Computed values

Formula, Symmetry, System, Theory, Remark, Result, experiment
RuPb2TaO6, Fm-3m, -1% biaxial strain in the (111) plane, PET-OMat-S (machine-learned potential), -, mean atomic volume 13.0 A^3/atom, -
LaNbO4, I41/a, +1.5% biaxial strain in the (001) plane, r²SCAN, -, mean atomic volume 14.4 A^3/atom, unstrained LaNbO4 (C2/c): volume = 13.85 Å³/atom (diffraction)
InAlN₂, P3m1, -, RPBE+D3, -, computed smallest direct gap 1.093 eV, "Al0.5In0.5N (alloy, wurtzite, P63mc): optical gap = 2.56 eV (film, sputtered on sapphire, degenerate n-type 10^20-10^21 cm-3, Burstein-Moss shifted)"
B20 CoGe, P2₁3, under an applied pressure of 2 GPa, PET-MAD-S 1.6 (machine-learned potential), -, mean atomic volume 11.8 A^3/atom, -
cubic RbZnF₃, -, +2% (110) biaxial strain, PBE, -, mean atomic volume 15.1 A^3/atom, unstrained RbZnF3 (P63/mmc): volume = 14.50 Å³/atom (diffraction)
ZrTaCu₂, P4mm, -, PBEsol, -, computed band gap 0.00 eV, -
AuCuSn₂, P3̄m1, -0.8% (101̄0) biaxial strain, PBE, -, average DOS within approximately ±0.2 eV of the Fermi level 0.338 states/eV per atom; mean magnitude of the group velocity on the Fermi surface 11.07 10⁵ m/s; E(ε) − E(0) 0.699 meV per atom; mean in-plane normal stress in the tension-positive convention -0.725 GPa, -
CdZn₃Se₄, P3m1, -, PET-OMAD-S (machine-learned potential), -, G_H 23.22 GPa; VRH-averaged elastic modulus E 61.42 GPa; C11 87.39 GPa; C12 43.69 GPa; C13 36.28 GPa; C33 113.3 GPa, -
HgZnSe₂, P3m1, -, HSE06, -, computed band gap 0.37 eV, -
Sn₅Ge₃O₈, Cm, under an applied pressure of 1.5 GPa, rev-vdW-DF2, -, longest O–neighbour distance in the first coordination sphere 2.412 Å; relative change in volume ΔV/V_0 -5.205 %, -
ScBN₂, P3m1, keeping the AlBN₂ lattice, LDA, -, computed smallest direct gap 1.599 eV, -
CuBr2, C2/m, -1.6% biaxial strain in the (001) plane, GFN1-xTB (tight binding), doubtful: it relaxed to a cell whose proportions differ from the given one's by over 8%, average DOS within approximately ±0.2 eV of the Fermi level 1.098 states/eV per atom; mean magnitude of the group velocity on the Fermi surface 1.824 10⁵ m/s; E(ε) − E(0) 3.177 meV per atom; mean in-plane normal stress in the tension-positive convention -1.248 GPa, -
yellow TlI, -, -, PBEsol, -, mean atomic volume 37.0 A^3/atom, volume = 38.86 Å³/atom (diffraction)
WO₃, Pbca, -, LDA, -, computed band gap 1.20 eV, WO3 (P21/c): band gap = 2.72 eV
W₄S₃Se₅, Cm, -, PBE+D3(BJ), -, length of lattice vector a 25.72 Å; lattice parameter b 3.232 Å; c 5.595 Å; D_calc 8.972 g/cc; mean nearest-neighbour (NN) spacing 2.461 Å; β angle of the conventional unit cell 102.6 deg, -
Pd, -, -, WC, -, average DOS within approximately ±0.2 eV of the Fermi level 2.258 states/eV per atom; mean magnitude of the group velocity on the Fermi surface 2.783 10⁵ m/s, -